1. PtCoZr2Si2 (C2/m): LDA (VWN) density of electronic states g(E) within roughly 0.2 eV on either side of the Fermi level 0.503 states/eV per atom
2. ordered Rb0.5Cs2.5As (P3m1): PBEsol formation energy -0.28 eV/atom
3. GaAlFe2K2H12 (C2), (001) biaxial strain, ε = +1.5%: r²SCAN computed energy gap 1.69 eV
4. dichromium boride (I4/mcm), P = 4.5 GPa: HSE06 V/N 8.9 Å³/atom [experimental value: Cr2B (I4/mcm) at ambient pressure: volume 9.67 Å³/atom (diffraction)]